Calculated properties

Compound; Space group; System; Method; Remark; Result; experiment
tetragonal AuPdZr4; I422; -; r2SCAN+SOC; -; DOS near E_F (about ±0.2 eV) 0.937 states/eV per atom; -
monoclinic Pb3SnF4Br4; Cm; +1.6% uniaxial deformation along [010], cell otherwise fixed; r2SCAN+rVV10; doubtful: the cells may differ in a second way, such as a distortion that only some of them made, so their differences needn't come from the stated change; strain-induced change in total energy 3.810 meV atom⁻¹; -
tetragonal In4NPAs2; P-42m; -; r2SCAN+D3(BJ); -; ΔE_f -0.19 eV atom⁻¹; -
A15 IrCr3; -; -; HSE06 hybrid DFT; -; wavenumber of the lowest-lying optical phonon at the Brillouin zone centre (negative if imaginary) -45.09 1/cm; -
InAl4As4Sb; I-4m2; -; DFT (PBEsol); -; m_e* 0.09 mₑ; -
cubic W5Nb3; Im-3m; -; PET-OMat-S (machine-learned potential); -; V/N 16.9 A^3/atom; -
tetragonal ZnAu2SiTe4; I-42m; -; HSE06 hybrid DFT; -; calculated minimum direct band gap 0.288 eV; -
orthorhombic PtPd2Cs2Se4; Fmmm; under biaxial strain of +1.5% in the (010) plane; rev-vdW-DF2; -; calculated minimum direct band gap 1.123 eV; -
orthorhombic AlInPAs; Pmm2; under biaxial strain of -3.6% in the (010) plane; r2SCAN meta-GGA; -; "strain-induced change in total energy 29.26 meV atom⁻¹; half-trace of the in-plane stress tensor (compression negative) -5.453 GPa"; -
orthorhombic NaNCO; Cmcm; -; r2SCAN+D3(BJ); -; wavenumber of the lowest-lying optical phonon at the Brillouin zone centre (negative if imaginary) 91.07 1/cm; -
Pd2In3; P-3m1; -1.2% uniaxial strain along [0001]; r2SCAN meta-GGA; doubtful: the k-mesh, or the interpolation on it, may be too coarse; "lattice parameter a 4.568 Å; unit cell dimension c 5.507 Å; minimum first-shell distance around In 2.729 Å"; unstrained Pd2In3 (D5_13, P-3m1): a = 4.52, c = 5.49 Å
trigonal Sr3As2; P-3m1; -; r2SCAN meta-GGA; doubtful: it relaxed to a cell whose proportions differ from the given one's by over 8%; ΔE_f -1.33 eV atom⁻¹; Sr3As2 (phase not stated): formation enthalpy = -147.3 kcal/mol (298 K)
tetragonal PtRh2Nb3; P4/mmm; -; r2SCAN meta-GGA; -; "D_calc 11.90 g/cm3; mean nearest-neighbour distance 2.787 Å; lattice parameter a 2.833 Å; unit cell dimension c 11.81 Å; mean distance d_avg of the 12 nearest atoms from the Nb site 2.817 Å"; -
CaLaRuCu; Amm2; -; MACE-MPA-0 (machine-learned potential); without LO-TO splitting; top zone-centre optical mode 179 1/cm; -
tetragonal Ca2Sb; P4/nmm; -; HISS; -; calculated electronic band gap 0.00 eV; -
tetragonal AgKH3; I4/mmm; -; PET-OMat-S (machine-learned potential); -; V/N 14.1 A^3/atom; -
monoclinic B4NP2As; Pm; -; DFT (PBEsol); -; θ_D from the mean sound velocity 908.6 K; -
Lu3NbN4; Cmmm; on the lattice of Sc3NbN4; HSE06 hybrid DFT; -; DOS near E_F (about ±0.2 eV) 0.165 states/eV per atom; -
monoclinic KHClI; Pm; external pressure of 8 GPa; DD-r2SCANH; -; calculated minimum direct band gap 5.593 eV; -
Al5As4Sb; R3m; -; r2SCAN meta-GGA; -; reciprocal of the direction-averaged inverse hole effective mass 0.293 mₑ; -
Cs2KInBr4; P2/m; -; DFT-LDA; -; "orientationally averaged electronic relative permittivity ε_r,∞ 3.176; polarization-averaged long-wavelength refractive index 1.782"; -
hexagonal ZnTe; P6_422; -1.6% axial strain in the [1-100] direction; bond-order (force field); doubtful: it relaxed to a cell whose proportions differ from the given one's by over 8%; V/N 24.5 A^3/atom; unstrained ZnTe (F-43m): volume = 28.22 Å³/atom (diffraction)
Heusler SnNi2V; Fm-3m; -; rMS-RPBEl; -; "DOS near E_F (about ±0.2 eV) 1.078 states/eV per atom; mean magnitude of the group velocity on the Fermi surface 2.279 10⁵ m/s; spin polarization near E_F 36.72 %; maximum spin magnetic moment on a single atom 1.710 Bohr magnetons"; -
tetragonal SnZnNa2S4; I-42m; -; N12-SX; -; calculated electronic band gap 2.73 eV; SnZnNa2S4 (tetragonal, I-4): band gap = 3.1 eV
Heusler AlNi2V; -; -; optB88-vdW; -; "DOS near E_F (about ±0.2 eV) 0.957 states/eV per atom; mean magnitude of the group velocity on the Fermi surface 2.296 10⁵ m/s"; -
orthorhombic CoPS; Pmn2_1; -1% axial strain in the [100] direction; PET-OMat-S (machine-learned potential); -; wavenumber of the lowest-lying optical phonon at the Brillouin zone centre (negative if imaginary) 192.4 1/cm; -
hexagonal AlHf2; P6_3/mmc; -; TPSS; -; V/N 19.5 A^3/atom; -
hexagonal MnCo4Fe; P6/mmm; -2.4% axial strain in the [0001] direction; DFT (PBEsol); doubtful; calculated electronic band gap 0.00 eV; -
Ba2LaSbO6; Fm-3m; -; DFT (PBEsol); -; wavenumber of the lowest-lying optical phonon at the Brillouin zone centre (negative if imaginary) -123.3 1/cm; -
trigonal ZnCd3S2Te2; P3m1; external pressure of 6 GPa; Stillinger-Weber (force field); without LO-TO splitting; top zone-centre optical mode 438 1/cm; -
hexagonal ScRbPH; P6_3mc; -; PET-OMAD-S+D3(BJ) (machine-learned potential); -; ΔE_f -0.62 eV atom⁻¹; -
Pb3SnO6; R-3; at 3 GPa; PBEsol0; -; calculated electronic band gap 2.67 eV; -